1. Na2Cu2SSe [Amm2]: HISS+SOC theoretical smallest direct gap 2.448 eV
2. BiGeSbSe4 [R3m]: r²SCAN theoretical smallest direct gap 0.333 eV
3. Cs₂HgTe₂ [I4/mmm]: HSE theoretical smallest direct gap 2.463 eV, median energy of the optical transitions 5.582 eV
4. In3GaAlP5 [R3m]: r2SCAN+D4 theoretical smallest direct gap 1.127 eV
5. ordered Cd₀.₇₅Zn₀.₂₅Te [Amm2], +3% uniaxial strain along [100]: vdW-DF-C09 theoretical smallest direct gap 0.722 eV
6. RbLi₂ScP₂ [P3̄m1]: HSE theoretical smallest direct gap 1.657 eV
7. Cd2SSe [P-4m2]: GGA-PBEsol theoretical smallest direct gap 0.652 eV
8. Li₂HgSnSeTe₃ [Cm], +2.4% uniaxial strain along [010]: DD-r2SCANH theoretical smallest direct gap 1.317 eV
9. Al₂BAs₃ [P3m1], at 3 GPa: TASK theoretical smallest direct gap 1.145 eV
10. GaAl₅As₆ [C222], on the lattice of GaAl5P6: M08-HX theoretical smallest direct gap 3.847 eV
11. VIrPb [F-43m]: HSE theoretical smallest direct gap 1.584 eV, hole mass (harmonic mean over directions) 0.730 m_e
12. MgCd2HgS4 [I-42m], -0.5% biaxial strain in the (001) plane: GGA-PBEsol theoretical smallest direct gap 1.139 eV
13. B₄P₂AsSb [P4̄m2]: HSE theoretical smallest direct gap 1.480 eV, hole mass (harmonic mean over directions) 0.248 m_e, shear modulus (Hill average) 137.4 GPa, Young's modulus (Hill average) 314.5 GPa, elastic constant C11 347.4 GPa, elastic constant C12 21.77 GPa
14. CsRbHCl [R3m], +0.8% biaxial strain in the (0001) plane: r²SCAN theoretical smallest direct gap 3.902 eV
15. Ba₂GaTaO₆ [P4/mmm]: PBE0-1/3 theoretical smallest direct gap 4.447 eV
16. Na₂TiTeO₆ [R3̄]: GGA-PBEsol theoretical smallest direct gap 2.125 eV
17. ordered In₀.₆Al₀.₄P₀.₆As₀.₄ [Imm2]: r2SCANh theoretical smallest direct gap 2.000 eV
18. ZnAl₄P₄S [R3m]: r²SCAN theoretical smallest direct gap 2.724 eV
19. Sc5InN6 [P-3m1]: B3PW91 theoretical smallest direct gap 2.706 eV
20. γ-Si3N4 [Fd-3m], +1.6% uniaxial strain along [001]: LAK theoretical smallest direct gap 4.277 eV [experimental value: unstrained Si3N4 (Fd-3m): band gap 5.05 eV]
21. GaS (gallium(II) sulfide) [R3̄m]: TPSSh theoretical smallest direct gap 2.447 eV [experimental value: GaS (3-layer polytype, R-3m): band gap 2.55 eV (film, room-temperature photoluminescence)]
22. cubic distrontium silicide [Fm3̄m]: GGA-PBEsol theoretical smallest direct gap 0.235 eV
23. Al3BN4 [P-43m], at 3 GPa: r²SCAN theoretical smallest direct gap 3.982 eV
24. KMgRhCl₆ [P312]: evGW0@PBEsol theoretical smallest direct gap 4.485 eV